{"formula": "VTlOBr3Cl", "sg": "P1, #1", "xc": "hybrid DFT (HSE06)", "theoretical minimum vertical band gap [eV]": 1.284}
{"formula": "In2ScYN4", "sg": "C2/m, #12", "xc": "hybrid DFT (HSE06)", "theoretical minimum vertical band gap [eV]": 3.138}
{"formula": "Cu2BaGeS3Se", "sg": "P1, #1", "case": "(100) biaxial strain, ε = +2%", "xc": "r2SCAN+D3(BJ)", "theoretical minimum vertical band gap [eV]": 1.114}
{"formula": "FeRuZrGe", "sg": "F-43m, #216", "xc": "hybrid DFT (HSE06)", "theoretical minimum vertical band gap [eV]": 1.437, "hole conductivity effective mass (directional harmonic mean) [m_e]": 0.258, "polycrystalline shear modulus in the Voigt-Reuss-Hill approximation [GPa]": 122.0, "E_VRH [GPa]": 308.0, "second-order elastic constant C11 [GPa]": 375.6, "second-order elastic constant C12 [GPa]": 136.0}
{"formula": "Mg2PtO4", "sg": "Imma", "xc": "DFT (LDA)", "theoretical minimum vertical band gap [eV]": 1.063}
{"formula": "monoclinic gallium sesquiselenide", "case": "(001) biaxial strain, ε = -0.8%", "xc": "DFT (PBEsol)", "theoretical minimum vertical band gap [eV]": 1.097, "measured": "unstrained Ga2Se3 (Cc): band gap 2.28 eV (optical absorption edge)"}
{"formula": "tetragonal perovskite strontium hafnium oxide", "case": "(110) biaxial strain, ε = +0.75%", "xc": "LC-ωPBE", "theoretical minimum vertical band gap [eV]": 11.21, "measured": "SrHfO3 (Pnma): band gap 6.1 eV (film, spectroscopic ellipsometry)"}
{"formula": "Nb2Mg2Se7", "sg": "C2/m, #12", "xc": "hybrid DFT (HSE06)", "theoretical minimum vertical band gap [eV]": 0.904}